Computed values

Task: estimate the r²SCAN result for the radium palladium phosphide RaPd2P2 in #123.
Answer: mean atomic volume 22 Å3/atom

Q: What does r²SCAN+rVV10 give for the cobalt tin tantalum sulfide CoSn2TaS8 in #6?
A: The mean atomic volume is 21 Å3/atom.

Task: estimate the r²SCAN+rVV10 result for Ce(HPO3)2 in P-3m1.
Answer: calculated density 3.36 g cm⁻³, energy relative to the most stable decomposition products 120 meV per atom and E_coh per atom 5.29 eV/atom

Q: What does r²SCAN give for Y3Al4C5 in P3m1?
A: The magnetic moment is 0.0 μ_B/atom.

Q: What does VASP (PBE+U) give for Ba-doped Al11Ga25N36?
A: The level position in the gap, E_t − E_VBM is 1.351 eV, the T_peak (DLTS) is 661 K, the photoluminescence energy is 2.03 eV and the radiative electron capture coefficient is 0.124 10⁻¹³ cm³/s.

Q: What does HSE06+D3 give for Zn2P2Se6 in R-3?
A: The formation energy from the elements is -0.4 eV/atom.

Q: What does r²SCAN give for a (101)-oriented intermetallic Ba2PtAg surface in #11?
A: The work function Φ is 2.5 eV.

Q: What does HSE give for CuAu-ordered copper indium ditelluride in #115?
A: The calculated direct band gap is 0.87 eV.
Measurements on CuInTe2 (chalcopyrite, I-42d) find a band gap of 0.95 eV (298 K).

Q: What does r²SCAN+rVV10 give for the cesium silver gold sulfide CsAgAu2S2 in #12?
A: The calculated density is 6.92 g cm⁻³, the energy relative to the most stable decomposition products is -10 meV per atom and the E_coh per atom is 3.48 eV/atom.

Task: estimate the HSE06+D3 result for HgGa2Se2S2 in #5.
Answer: formation energy from the elements -0.6 eV/atom

Q: What does r²SCAN give for the barium gold scandium oxide Ba2AuScO6 in #225?
A: The mean atomic volume is 14 Å3/atom.

Q: What does r²SCAN give for Ta2CSb2 in #164?
A: The mean atomic volume is 20 Å3/atom.

Q: What does VASP (PBEsol) give for WS2, doped with 10^20.4 cm⁻³ Nb, grown at 950 °C with anion share 0.65?
A: The log10 of the p-type carrier density in 1/cm³ is 20.40, the acceptor transition level relative to the VBM is 0.110 eV and the chemical-potential supersaturation is -0.237 eV.

Q: What does VASP (PBEsol with hybrid band edges) give for zinc-doped GaAs with a dopant concentration of 10^18.1 cm⁻³, annealed at 500 °C after growth at 750 °C, an anion share of 0.2 and a hydrogen partial pressure of 10^−2 bar (remark: in holes, at the solubility limit)?
A: The log10 of the doping limit in cm⁻³ is 19.35.

Q: What does r²SCAN+rVV10 give for the (111) surface of half-Heusler TiCoSb in F-43m (no spin) (remark: may be polar)?
A: The specific surface energy is 2.2 J m⁻².

Q: What does our DFT code (r²SCAN) give for GaSb:Zn ([Zn] = 10^18.87 cm⁻³, growth temperature 400 °C, anion share 0.6) (remark: an upper limit)?
A: The log10 of the number of compensating elementary charges per cm³ is 12.

Q: What does HSE give for Ba2PCl in #227?
A: The calculated energy gap is 1.8 eV.

Task: estimate the optB86b-vdW result for 4H-stannic selenide.
Answer: magnetic moment 0.0 μ_B/atom

Q: What does r²SCAN give for the silver indium fluoride Ag3InF6 in #14?
A: The calculated density is 6.20 g cm⁻³, the energy relative to the most stable decomposition products is 11 meV per atom and the E_coh per atom is 3.45 eV/atom.

Q: What does r²SCAN+rVV10 give for the barium yttrium telluride BaY2Te4 in #62?
A: The formation energy from the elements is -1.9 eV/atom.

Q: What does r²SCAN+U give for rubidium hexafluoronickelate(IV) (Rb2NiF6) in #225?
A: The mean atomic volume is 16 Å3/atom.
Experiment gives Rb2NiF6 (Fm-3m) a volume of 16.83 Å³/atom (diffraction).

Q: What does GGA-PBE give for the cesium lanthanum gold germanide CsLa2Au3Ge3 in #187?
A: The calculated energy gap is 0.0 eV.

Task: estimate the HSE06+D3 result for KLiAu2O4 in Pmmm.
Answer: calculated energy gap 3.0 eV

Q: What does r²SCAN give for the (111) surface of ZrPt2Zn in Fm-3m?
A: The specific surface energy is 1.5 J m⁻².